{"formula": "tetradymite-type Sb2SeTe2", "xc": "r²SCAN+D3(BJ)", "remark": "without LO-TO splitting", "highest Γ-point phonon frequency [cm^-1]": 185, "observed": "highest zone-centre phonon 168 cm⁻¹ (rhombohedral tetradymite-type, 300 K, polarised micro-Raman)"}
{"formula": "Pb2GeSn", "sg": "P3m1", "case": "-2.4% biaxial strain in the (0001) plane", "xc": "r2SCAN", "lattice parameter a [Å]": 4.504, "c [Å]": 15.49, "ρ [g/cm³]": 7.391, "mean NN distance [Å]": 2.774, "shortest Sn–neighbor distance in the first coordination shell [Å]": 2.796, "largest Sn–ligand distance in the first coordination shell [Å]": 2.858}
{"formula": "SrSc2O4", "sg": "P2_1/m", "xc": "AM05", "ΔEf [eV per atom]": -3.53}
{"formula": "GeCrTe3", "sg": "R-3", "xc": "HSE06", "magnetization M [Bohr magnetons per atom]": 0.60, "observed": "saturation moment per atom 0.6 μB (layered van der Waals honeycomb, single crystal, 2 K, isothermal magnetization)"}
{"formula": "LaYGa2Ge2", "sg": "P-3m1", "xc": "BLYP", "remark": "doubtful: it includes the strain energy of another functional's geometry", "ΔEf [eV per atom]": -0.49}
{"formula": "In8P4As3Sb", "sg": "P3m1", "xc": "GFN1-xTB (tight binding)", "volume [A^3/atom]": 27.9}
{"formula": "FeSi-type PdAl", "xc": "PET-OMat-S (machine-learned potential)", "volume [A^3/atom]": 14.7}
{"formula": "Lu2Si2O7", "sg": "C2/m", "xc": "HSE06", "volume [A^3/atom]": 12.6, "observed": "volume 12.51 Å³/atom (293 K, diffraction)"}
{"formula": "PbGe3O8", "sg": "R-3", "xc": "HISS+SOC", "volume [A^3/atom]": 9.2}
{"formula": "Hf2ZrS3Se3", "sg": "P3m1", "case": "at 2 GPa", "xc": "optB88-vdW", "volume [A^3/atom]": 23.1}
{"formula": "MgHg3RhNi", "sg": "C2/m", "case": "at 8 GPa", "xc": "MACE-MPA-0 (machine-learned potential)", "volume [A^3/atom]": 19.1}
{"formula": "RaCd2Sb2", "sg": "P-3m1", "xc": "PET-MAD-S 1.6 (machine-learned potential)", "remark": "without LO-TO splitting", "highest Γ-point phonon frequency [cm^-1]": 144}
{"formula": "Ga4AlSb5", "sg": "Imm2", "xc": "LAK", "theoretical electronic band gap [eV]": 0.90, "observed": "Al0.2Ga0.8Sb (alloy, F-43m): band gap 0.94 eV (300 K, cast ingot, p-type 8.6e17 to 2.8e18 cm-3, optical)"}
{"formula": "Ca2LaSc", "sg": "P4mm", "xc": "PBEsol", "remark": "without LO-TO splitting", "highest Γ-point phonon frequency [cm^-1]": 187}
{"formula": "Ba2InPO6", "sg": "Fm-3m", "case": "(001) biaxial strain, ε = +1.5%", "xc": "PET-OMat-S (machine-learned potential)", "strain energy [meV atom⁻¹]": 4.112, "average in-plane stress (tensile positive) [GPa]": 3.309}
{"formula": "PbSnS2", "sg": "R-3m", "xc": "PBEsol", "minimum optical phonon frequency ω_min at the Γ point (imaginary modes negative) [cm^-1]": 47.73}
{"formula": "InAl3P4", "sg": "Amm2", "case": "at 3 GPa", "xc": "r2SCAN", "largest In–ligand distance in the first coordination shell [Å]": 2.491, "relative volume change [%]": -3.251}
{"formula": "TiGe2O6", "sg": "P-31m", "xc": "r²SCAN+rVV10", "theoretical electronic band gap [eV]": 2.56}
{"formula": "WIr3", "sg": "Pm-3m", "xc": "HISS", "density of states within about 0.2 eV of the Fermi energy [states/eV per atom]": 0.481, "mean carrier speed at the Fermi energy [10⁵ m/s]": 5.796}
{"formula": "AuGaTe2", "sg": "P3m1", "xc": "revTPSS", "remark": "doubtful: it includes the strain energy of another functional's geometry", "ΔEf [eV per atom]": 0.04}
{"formula": "MgCd2Hg2Se5", "sg": "I-4m2", "case": "-1.2% [110] uniaxial strain", "xc": "r2SCAN", "minimum optical phonon frequency ω_min at the Γ point (imaginary modes negative) [cm^-1]": 15.40}
{"formula": "CuCd2InSe4", "sg": "Cm", "case": "+2% biaxial strain in the (010) plane, other dimensions held", "xc": "HSE06", "theoretical electronic band gap [eV]": 0.58, "observed": "unstrained CuCd2InSe4 (alloy, F-43m): band gap 1.05 eV"}
{"formula": "SrPt2As2", "sg": "I4/mmm", "xc": "SCAN+rVV10", "remark": "doubtful: it includes the strain energy of another functional's geometry", "ΔEf [eV per atom]": -0.90}
{"formula": "Ba2Cd2Au4ZnAg", "sg": "C222", "xc": "r2SCAN", "remark": "doubtful", "formation energy referenced to the I-4m2 phases of BaCdAu2Ag and BaCdAu2Zn [meV atom⁻¹]": -13.36}
{"formula": "TiRu2", "sg": "Cmcm", "xc": "PBEsol", "volume [A^3/atom]": 14.1}
{"formula": "CdAl4Sb4Se", "sg": "R3m", "xc": "PBEsol", "remark": "without LO-TO splitting", "highest Γ-point phonon frequency [cm^-1]": 358}
{"formula": "TaMoAs2", "sg": "Imm2", "case": "(100) biaxial strain, ε = -1%", "xc": "r2SCAN", "electron-phonon mass enhancement parameter λ": 0.306, "electronic MFP λe (T = 300 K) [nm]": 8.044}
{"formula": "Tl2In3P3S3", "sg": "Pm", "xc": "DD-RSH-CAM", "theoretical electronic band gap [eV]": 1.33}
{"formula": "ZnV2O6", "sg": "Amm2", "xc": "LDA", "volume [A^3/atom]": 14.3, "observed": "ZnV2O6 (C2): volume 11.07 Å³/atom (diffraction)"}
{"formula": "Ba2Ag2In", "sg": "Immm", "xc": "LDA", "density of states within about 0.2 eV of the Fermi energy [states/eV per atom]": 0.680}
{"formula": "Sn3Se2Te", "sg": "P2_1/m", "case": "fixed Pb3Se2Te cell", "xc": "HSE06", "theoretical electronic band gap [eV]": 0.54}
{"formula": "Bi2InTe3SeCl", "sg": "Cm", "xc": "PBEsol+D3", "volume [A^3/atom]": 28.9}